{"compound": "MnHf", "space_group": "Fd-3m, #227", "system": "substitutional molybdenum on the hafnium site, 1/12 substitution", "method": "MACE-MPA-0 (machine-learned potential)", "substitutional energy [eV]": 0.55}
{"compound": "Ga3TeSeS", "system": "Al substituting for Ga (next to 1 Ga, 1 S and 2 Te) in a sheet, 5.56% Al", "method": "DFT-r2SCAN", "remark": "doubtful", "electron affinity (EA) [eV]": 3.59}
{"compound": "TaBi3O7", "space_group": "C222_1, #20", "system": "substitutional titanium on the tantalum site, 1/4 substitution", "method": "DFT-PBEsol", "substitutional energy [eV]": 1.33}
{"compound": "WTiO4", "space_group": "I41md", "system": "(110) surface, 11.9 Å film", "method": "DFT-PBEsol", "work function φ [eV]": 4.83}
{"compound": "ZnCu2CaBa2O6", "space_group": "P4/mmm, #123", "system": "(101) facet, 11.0 Å thick", "method": "DFT-r2SCAN", "near-Fermi-level density of states (DOS, window half-width ≈ 0.2 eV) [states/eV per atom]": 0.161}
{"compound": "Ga2Pt2Ca", "space_group": "I4/mmm, #139", "method": "r2SCAN+rVV10", "near-Fermi-level density of states (DOS, window half-width ≈ 0.2 eV) [states/eV per atom]": 0.409}
{"compound": "Co3V", "space_group": "R-3m, #166", "lab value": "Co3V (P6/mmm): volume 11.21 Å³/atom (diffraction)", "method": "MEAM (force field)", "atomic volume [Å³/atom]": 11.2}
{"compound": "MoLaRa2O6", "space_group": "I4/mmm, #139", "system": "substitutional nitrogen on the oxygen site, 1/18 substitution", "method": "DFT-r2SCAN", "lattice constant a [Å]": 6.169, "c lattice constant [Å]": 8.680, "average distance from the impurity site to its closest neighbour [Å]": 1.759, "atomic volume change ΔΩ/Ω_0 [%]": 0.575}